{"compound": "ordered Ga₂.₅Al₀.₅NAs₂", "space_group": "P3m1, No. 156", "method": "PBEsol", "cell volume per atom [Å³ per atom]": 19}
{"compound": "LaNi", "space_group": "C2/m, No. 12", "method": "PBEsol", "DOS near E_F (about ±0.4 eV) [states/eV per atom]": 1.206, "highest Γ-point phonon frequency of the simulation cell [1/cm]": 257.5}
{"compound": "YBiO₂I₂", "space_group": "P4mm, No. 99", "system": "ε_biax = +1% in the (001) plane", "method": "G0W0+BSE", "refractive index n at 589 nm with electron-hole interaction": 2.538}
{"compound": "KTlGeCl₅Br", "space_group": "Imm2, No. 44", "method": "PET-MAD-S 1.6 (machine-learned potential)", "cell volume per atom [Å³ per atom]": 27}
{"compound": "ordered Hf₀.₅Ti₂.₅MoGa₂", "space_group": "C2/m, No. 12", "system": "ε_biax = +2.4% in the (001) plane", "method": "r2SCAN", "largest Hf–ligand distance in the first coordination shell [angstrom]": 3.495, "out-of-plane strain ε_⊥ for the (001) orientation [%]": -1.688}
{"compound": "MgO", "space_group": "P4₂/mnm, No. 136", "method": "LDA", "remark": "without LO-TO splitting", "highest-frequency Γ mode without LO–TO splitting [1/cm]": 625, "measured": "MgO (rocksalt, Fm-3m): highest zone-centre phonon = 396 cm⁻¹ (single crystal, 300 K, infrared spectroscopic ellipsometry)"}
{"compound": "Ga₅Al₂P₄As₃", "space_group": "R3m, No. 160", "method": "r2SCAN", "remark": "doubtful", "CBM effective mass [m_e]": 0.16}
{"compound": "MgInZr₈Ag₂", "space_group": "I4/mmm, No. 139", "system": "keeping the MgInZr₈Cu₂ lattice", "method": "MACE-MPA-0 (machine-learned potential)", "min. optical phonon freq. at Γ (imag. as negative) [1/cm]": 72.01}